Calculated properties

Zn2PBr (R3m), +2.25% [11-20]/[1-100] shear strain
functional: PBE+D3(BJ)
energy difference ΔE with respect to the unstrained lattice: 0.870 meV atom⁻¹
shearing stress: 0.594 GPa

CoPd (R-3m), +2% uniaxial strain along [0001], other dimensions held
functional: PBEsol
magnetic moment per atom: 1.1 μB per atom
experiment: unstrained CoPd (alloy, Fm-3m): saturation moment per atom = 1.165 μB (magnetic induction)

MgZnSe2 (P3m1), -0.8% biaxial strain in the (0001) plane
functional: PBEsol+D3(BJ)
atomic volume: 24 A^3/atom

ordered AlP0.2As0.8 (R3m), ε_biax = +1% in the (0001) plane
functional: vdW-DF-cx
atomic volume: 23 A^3/atom

Mn2GeB (Pmn21)
functional: LDA
magnetic moment per atom: 0.7 μB per atom

Zr2FeBiTe2 (P-4m2)
functional: PBEsol
E_form: -0.5 eV per atom

ordered Ga0.5Al0.5As0.5Sb0.5 (Pm)
functional: PBEsol
E_form: -0.2 eV per atom

NbTi5 (Pmm2), ε_biax = -1% in the (001) plane
functional: PBEsol
distance from titanium to the furthest atom in its first coordination sphere: 3.030 Å
strain along the (001) plane normal: 0.829 %

3C-SiC (F-43m)
functional: rSCAN
atomic volume: 10 A^3/atom
experiment: volume = 10.35 Å³/atom (diffraction)

B20 FeSi
functional: r2SCAN
theoretical smallest direct gap: 0.326 eV
experiment: smallest direct gap = 0.08 eV (single crystal, 4.2 K, infrared reflectivity and THz spectroscopy)

SnZrSe4, two-dimensional crystal, uniaxially strained by +1% along a shortest lattice vector
functional: PET-OMAD-S (machine-learned potential)
energy difference ΔE with respect to the unstrained lattice: 0.690 meV atom⁻¹
uniaxial stress as force per unit width (positive for tension): 0.525 N/m

PbSi5N8 (I-4)
functional: HSE06@PBE
theoretical smallest direct gap: 3.788 eV

MgLi7 (P-6m2), ε_biax = +1.6% in the (0001) plane
functional: LDA
remark: doubtful: the k-mesh, or the interpolation on it, may be too coarse
energy difference ΔE with respect to the unstrained lattice: 0.972 meV atom⁻¹
mean biaxial stress (tension positive): 0.597 GPa

AlFeBi2O6 (R3), ε_biax = +1.5% in the (0001) plane
functional: PBE
magnetic moment per atom: 0.5 μB per atom

anatase IrO2 (I41/amd)
functional: r2SCAN
transverse sound velocity v_t of the polycrystalline aggregate: 2.817 km s⁻¹
Debye temperature (elastic): 410.3 K

GePb3C6 (R3m)
functional: LDA
atomic volume: 14 A^3/atom

CaSO4 (F-43m), +0.5% uniaxial strain along [001]
functional: PBEsol
energy difference ΔE with respect to the unstrained lattice: 0.019 meV atom⁻¹
uniaxial stress σ (positive in tension): 0.042 GPa

Sc5AlIn2N8 (P2)
functional: mBJ
remark: doubtful
hole conductivity effective mass (directional harmonic mean): 0.920 m₀

GeS, sheet, on the lattice of GeSe
functional: GLLB-SC
theoretical smallest direct gap: 3.166 eV

ordered Mg0.25Hg0.25Zn0.5Te (Cm)
functional: PBE
hole conductivity effective mass (directional harmonic mean): 0.182 m₀

D022 Pd3Ta
functional: PET-OMAD-S (machine-learned potential)
atomic volume: 15 A^3/atom
experiment: volume = 15.01 Å³/atom (diffraction)

SmNiP (P63/mmc)
functional: PBE
E_form: -1.2 eV per atom

alpha-W2C (P-3m1)
functional: revTPSS
DOS within ~0.2 eV of E_F: 0.468 states/eV per atom
Fermi velocity averaged over the Fermi surface: 6.952 10⁵ m/s
relative energy E_rel (reference: P-31m structure): 59.92 meV atom⁻¹

W3NbSe4Te4 (Pm)
functional: PBE+D3(BJ)
atomic volume: 22 A^3/atom